Computed values

Compound	Space group	Case	Theory	Calculated smallest direct gap [eV]	experimental value
(11-20) In2AsSb surface	#156	8.9 Å thick	r²SCAN	1.286	InAs0.50Sb0.50 (alloy, zinc blende, F-43m): band gap = 0.11 eV (film, 5 K, magneto-infrared transmission)